HSE06 gives a (001) slab of galena (lead(II) sulfide) (film 18.0 angstroms in thickness) an E$_{vac}$ − E$_{CBM}$ of 3.17 eV. As measured, PbS (Fm-3m) has an electron affinity of 4.6 eV (300 K).
Stillinger-Weber (force field) predicts that ordered Zn$_{0.75}$Hg$_{0.25}$Te in P-43m, No. 215 has a cell volume per atom of 29.6 Å^3/atom.
PBE+D3 gives AlGaO$_{3}$ in R-3, No. 148 (remark: doubtful: it includes the strain energy of another functional's geometry) a formation energy referenced to the R-3 phases of Al$_{2}$O$_{3}$ and Ga$_{2}$O$_{3}$ of -1.677 meV atom⁻¹.
PBE gives SnSi5 in P3m1 a theoretical energy of the lowest unoccupied state relative to the highest occupied state of 0.093 eV.
r2SCAN gives a K substitutional on Ba in ThCr2Si2-type BaPd$_{2}$As$_{2}$ (site fraction 1/5) an average DOS within approximately ±0.4 eV of the Fermi level of 0.485 states/eV per atom.
LDA predicts that a (11-20) slab of ScCdInO$_{4}$ in R3m, No. 160 (film 5.1 angstroms in thickness) has a surface energy per unit area of 1.31 J m⁻².
PBE+D3 predicts that a (11-20) slab of ordered Sn$_{0.25}$Si$_{0.25}$Ge$_{0.5}$ in R3m, No. 160 (slab thickness 8.2 Å, H-passivated) has a theoretical direct band gap of 1.147 eV.
PBE+D3 gives a 2D sheet of AgCuF$_{4}$ in P2$_{1}$/c, No. 14 (1L nanosheet) an E$_{vac}$ − E$_{VBM}$ of 7.48 eV.
PBE+D3(BJ) predicts that indium monotelluride (InTe) in R3m, No. 160 has a cell volume per atom of 35.2 Å^3/atom. Experimentally, InTe (Fm-3m) has a volume of 29.22 Å³/atom (diffraction).
PBEsol predicts that Al$_{5}$GaP$_{2}$As$_{4}$ in Cm, No. 8 (remark: doubtful) has an average electron effective mass of 0.32 m₀.
r2SCAN predicts that a neutral Cl self-interstitial in ordered CsCl$_{0.5}$I$_{0.5}$ in R-3m, No. 166 (periodic cell with 28 atoms) has a net spin magnetic moment per cell of 1 μ_B and a largest local magnetic moment (spin contribution) of 0.239 μ_B.
r2SCAN predicts that a (101) slab of L10 NiFe (film 10.1 angstroms in thickness) has a net magnetization of 1.79 μB per atom.